Zr2WV3 (R-3m) by r²SCAN (remark: doubtful) -> bulk resistivity at room temperature 90.0 micro-ohm cm
B2PAs (I-42d), -4.5% axial strain in the [110] direction by r²SCAN -> cell parameter a 4.557 angstrom, unit cell dimension c 9.394 angstrom, mass density 4.346 g/cm3, mean NN distance 1.953 angstrom, minimum distance from B to its nearest neighbors 1.929 angstrom, longest B bond length in the first coordination shell 2.063 angstrom
LaPdZnGa2 (I-4m2) by PET-OMat-S (machine-learned potential) -> volume 20.1 A^3/atom
Sn2Pb2S3Se (Pmmm) by PET-OMat-S (machine-learned potential) -> K_0 50 GPa
Mg3Pt2Au (P4/mmm), ε_biax = +1.5% in the (110) plane, all other strains zero by PET-OMAD-S (machine-learned potential) -> lowest zone-centre optic mode frequency (negative when imaginary) 54.25 1/cm
Mg6AlGe (P4/mmm) by PET-OMat-S (machine-learned potential) -> lowest zone-centre optic mode frequency (negative when imaginary) 78.18 1/cm
Ba3Sc2ZrO9 (P-3m1) by r²SCAN -> lowest zone-centre optic mode frequency (negative when imaginary) 86.54 1/cm
HfSe (I4_1md) by r²SCAN -> mass density 11.04 g/cm3, mean NN distance 2.710 angstrom, cell parameter a 3.550 angstrom, unit cell dimension c 12.29 angstrom, average distance from the Se site to its 6 nearest neighbors 2.711 angstrom
Na2ScPS4 (P2/m) by r2SCAN+D3(BJ)-ATM -> conduction-band effective mass 0.30 mₑ
AgAlSiTe3Se (P1) by LDA -> calculated bandgap 1.09 eV
C15 LaCo2 (Fd-3m) by optB88-vdW -> magnetization M 0.06 μB/atom
Ba2AuSb (R-3m) by PBEsol -> formation energy from the elements -0.93 eV atom⁻¹
FrKBr2 (R-3m) by HSE06 -> calculated minimum direct band gap 5.112 eV
LiTe2S (Cm) by r2SCAN+SOC -> volume 26.7 A^3/atom
NbHfC (P3m1) by MS2 -> density of electronic states g(E) within roughly 0.2 eV on either side of the Fermi level 0.972 states/eV per atom, average v_F 2.873 10⁵ m/s
PtPbPO6 (P312), lattice fixed to that of PtPbAsO6 by HSE06 -> density of electronic states g(E) within roughly 0.2 eV on either side of the Fermi level 0.306 states/eV per atom
Sc2InN3 (Immm) by r²SCAN -> longest Sc bond length in the first coordination shell 2.285 angstrom
B3N2P (I-4m2) by rSCAN -> formation energy from the elements -0.60 eV atom⁻¹
Mg3In2Se6 (R3) by PBEsol+D3 -> volume 26.7 A^3/atom
RbCdSbBr3Cl3 (P1) by PET-OMAD-S (machine-learned potential) -> volume 34.5 A^3/atom
Mn2CoZn (P4mm), pressure: 5 GPa by PBEsol (remark: doubtful) -> magnetization M 0.36 μB/atom
BaSrCl4 (R-3m) by r2SCAN+D3(BJ)-ATM -> conduction-band effective mass 0.91 mₑ
SrSnP2O8 (C2/m) by r²SCAN -> volume 13.3 A^3/atom; vs experimental value: SrSnP2O8 (C2/c): volume 13.23 Å³/atom (293 K, diffraction)
Al3P2As (P3m1) by PET-OMat-S (machine-learned potential) -> c44 38.89 GPa, Poisson's ratio (Voigt–Reuss–Hill average) 0.258, calculated Vickers hardness (empirical relation) 6.664 GPa, longitudinal wave speed c_L in a polycrystal 6.988 km/s, speed of sound (shear waves, polycrystal) 3.988 km/s, θ_D from the mean sound velocity 472.9 K
PdSi2 (I4/mcm) by HSEsol -> volume 14.4 A^3/atom
Ta2RhNiCu2Al2 (P-4m2), lattice fixed to that of Hf2RhNiCu2Al2 by LDA -> density of electronic states g(E) within roughly 0.2 eV on either side of the Fermi level 0.350 states/eV per atom
BeMg3SeTeS2 (Cm) by PBEsol -> conduction-band effective mass 0.25 mₑ
BiS2 (bismuth disulfide) (P-1) by PBEsol (remark: doubtful) -> static dielectric constant 35.9
Zr3RhAl3Sn2 (P-62m) by PET-OMat-S (machine-learned potential) -> c44 66.56 GPa, Poisson's ratio (Voigt–Reuss–Hill average) 0.301, longitudinal wave speed c_L in a polycrystal 5.063 km/s, speed of sound (shear waves, polycrystal) 2.702 km/s, θ_D from the mean sound velocity 333.1 K
Nb2Al3 (P4/m), on the lattice of Zr2Al3 by r2SCAN-L -> density of electronic states g(E) within roughly 0.2 eV on either side of the Fermi level 0.570 states/eV per atom
HgZn4Se4Te (Imm2) by PBEsol -> speed of sound (shear waves, polycrystal) 1.981 km/s, θ_D from the mean sound velocity 227.0 K
ZrV2O (Cmmm) by PBEsol -> magnetization M 0.09 μB/atom